DFT results

According to HSE06 with spin-orbit coupling where it matters, at 300 K, Zn3BeS4 (I-42m) has a density of states effective mass of holes calculated with the HSE06 hybrid functional of 1.09 m0.
At the r²SCAN level, Sr₂Ru₃O₁₀ (P-1) shows a compression modulus of 75 GPa.
At the r2SCAN, quasi-harmonic to first order level, Sc₂Fe₃Ir (R-3m) shows a mean linear thermal expansion coefficient at 300 K from r2SCAN of 8.3 ppm/K, an average linear thermal expansion coefficient from 300 to 1000 K calculated with r2SCAN of 8.7 ppm/K, a r2SCAN Grüneisen parameter γ at 300 K of 1.40 and a (∂P/∂T)_V at 300 K (r2SCAN) of 3.53 MPa/K.
At the r²SCAN level, Sc₄Co₃Cu (P4/mmm) shows an average vacancy-set energy of 1.50 eV.
According to r²SCAN, Tc3Si (P4/mmm) has a mass density of 9.92 g/cm³, a ΔE vs. competing phases of 63 meV atom⁻¹, an E_coh of 6.12 eV per atom and a density of states at the Fermi energy of 0.71 per eV per atom. As measured, Tc3Si (phase not stated) has a density of 9.822 g/cm³ (X-ray).
At the r²SCAN level, the (120) surface of Zr6C2O (Pnnm) shows a surface energy of 1.90 J m⁻².
At the r2SCAN+rVV10 level, a (100)-oriented surface of Cs₂HgSnTe₄ (I-42m) shows a surface energy of 0.28 J m⁻².
At the r²SCAN level, a (001)-oriented surface of TaRuPd₂ (I4/mmm) shows a surface energy of 2.15 J m⁻².
According to r2SCAN+rVV10, 2H-SnS2 (P-3m1) has a theoretical difference between the minimum direct gap and the fundamental band gap of the freestanding monolayer of 0.26 eV, a single-layer E_vac − E_VBM (E_vac − EF for a metal) of 7.11 eV, a work function difference ΔΦ between the two faces of a free-standing layer of 0.00 eV, a theoretical bandgap difference ΔEg (isolated layer minus bulk crystal) of 0.22 eV and a total magnetic moment per area of an isolated single layer of 0 μB per nm².
According to r²SCAN, a (211)-oriented surface of Zr₄CoPd (P4/mcc) (spin polarisation off) has a workfunction of 3.90 eV.
At the HSE level, α-aluminium oxide (R-3c) shows a total magnetic moment per atom of 0.00 μB per atom.
According to r²SCAN, the (20-1) surface of CaMg11Al (C2/m) has a surface energy of 0.78 J m⁻².
According to r2SCAN+rVV10, Ac₂PtTe (P6₃/mmc) has a volume of 34.3 Å³/atom.
At the r²SCAN level, Li2Cd3O4 (R-3m) shows a formation energy from the elements of -1.50 eV per atom.
According to HSE, Ba₃SbN (Pnma) has a theoretical band gap of 0.59 eV.
At the the study of adsorption in HSE06+D4 (starting from r2SCAN's structures) level, a (101)-oriented surface of ZrMo₂Al₄ (I4/mmm) (slab: large) shows an E_ads(Cl) from HSE06+D4 of -1.457 eV.
According to evGW0, LiSi2N3 (Cmc21) has a theoretical band gap of 7.63 eV. Measurements on it find an optical gap of 6.4 eV (the energy of exciton creation, at an unstated temperature, by diffuse reflectance).
At the GLLB-SC level, molybdenyl nitrate (MoO₂(NO₃)₂) (P2₁/c) shows a theoretical offset of the lowest direct bandgap above the fundamental bandgap with the GLLB-SC functional of 0.00 eV.
According to r2SCAN+rVV10, KNi2In9 (P6/mmm) has a contribution of {0001} to the surface area of the equilibrium crystal shape (ECS) of 4.7 %.
At the r2SCAN+rVV10 level, perovskite calcium hafnium sulfide shows a compression modulus of 80 GPa.
At the r²SCAN level, Dy₃CoGe₃ (C2/m) shows an elongation of the crystal's equilibrium form of 1.14, a flatness of the Wulff polyhedron of 1.137, an area fraction of the dominant facet family in the Wulff shape of 26 %, a weighted surface energy of the Wulff shape of 1.24 J m⁻², an energy of formation for a particle 5 nanometres in size of -0.641 eV per atom and a sphericity of the Wulff shape of 0.92.
At the r²SCAN level, Sm₂Ta₃O₈S₂ (Pbam) shows a formation energy from the elements of -3.06 eV per atom.
At the r²SCAN level, Sr₂Pt₂Cd (Immm) shows a shear modulus G of 29 GPa and an elastic modulus (E) of 75 GPa.
According to r²SCAN, La₂SbH₃ (C2/m) has a mass density of 5.91 g/cm³, a ΔE vs. competing phases of 11 meV atom⁻¹ and an E_coh of 3.86 eV per atom.
According to r²SCAN, a (11-20)-oriented surface of Y₃PtAg₂ (P-3m1) has a surface energy of 1.07 J m⁻².
At the r²SCAN level, Ti₄CO (Imma) shows a specific surface energy of the easiest face in its most favourable termination of 1.75 J m⁻² and an electron work function for the energetically most favorable surface orientation and termination of 3.84 eV.
According to HSE, NiV₁₁O₁₈ (P1) has a mass density of 5.01 g/cm³ and a ΔE vs. competing phases of 19 meV atom⁻¹.
According to r2SCAN+rVV10, Sn5Te6 (R-3m) has a formation energy of the most stable exchange antisite pair of 1.22 eV.
At the r²SCAN level, Y₅ZrN₆ (C2/m) shows a formation energy from the elements of -1.98 eV per atom.
At the r²SCAN level, La₃AsS₆ (Cmc2₁) shows a shear modulus G of 19 GPa and an elastic modulus (E) of 49 GPa.
According to r²SCAN, Sc5ZrN4 (C2/m) has a mass density of 4.37 g/cm³, a ΔE vs. competing phases of 58 meV atom⁻¹, an E_coh of 6.20 eV per atom and a density of states at the Fermi energy of 0.31 per eV per atom.
According to r²SCAN, Mg₃Pd₃Au₂ (Pmmm) has a mass density of 10.11 g/cm³, a ΔE vs. competing phases of 11 meV atom⁻¹, an E_coh of 3.65 eV per atom and a density of states at the Fermi energy of 0.22 per eV per atom.